DFT results

Mn7 N10 Sr1 (Pc) by DFT-r2SCAN → calculated band gap 0.0 eV
Cd1 F6 Li1 Ru1 (P-31c) by DFT-HSE06 → calculated band gap 2.8 eV
Bi1 Sb3 Te6 (R3m) by GW (G₀W₀@r²SCAN) → calculated band gap 0.6 eV [experimental value: Bi1 Sb3 Te6 (alloy, R-3m): band gap = 0.17 eV (FTIR absorption edge)]
Ca1 Cl8 Mn3 (R-3m) by DFT-HSE06 → calculated band gap 4.9 eV
S1 Sb2 Sn2 Te4 (P-3m1) by DFT-HSE06 → calculated band gap 0.3 eV
O12 Ru3 Sr4 (Pmn21) by DFT-HSE06 → calculated band gap 0.0 eV
Bi1 S4 Y5 (C2/m) by DFT-HSE06 → calculated band gap 0.0 eV
Na2 Se4 U1 (Cmmm) by DFT-HSE06 → calculated band gap 1.2 eV
anti-Ruddlesden-Popper Sr4P2O (I4/mmm) by GW (G₀W₀@r²SCAN) → calculated band gap 2.4 eV
Cu1 F6 Ni1 Sr1 (C2) by DFT-HSE06 → calculated band gap 4.6 eV
I1 Mn1 O6 Tl1 (P312) by DFT-HSE06 → calculated band gap 2.7 eV
Am1 Br6 Na3 (R3) by r²SCAN+rVV10 → calculated band gap 0.6 eV
Rb3Ce2PuS6 (C2/m) by DFT-HSE06 → calculated band gap 2.6 eV
Mg2 Na2 O3 (P21/c) by DFT-HSE06 → calculated band gap 4.2 eV
Bi1 In1 Na2 S4 (P2/m) by DFT-HSE06 → calculated band gap 1.9 eV
O15 Ra1 Sr4 Ti5 (P4/mmm) by DFT-HSE06 → calculated band gap 3.3 eV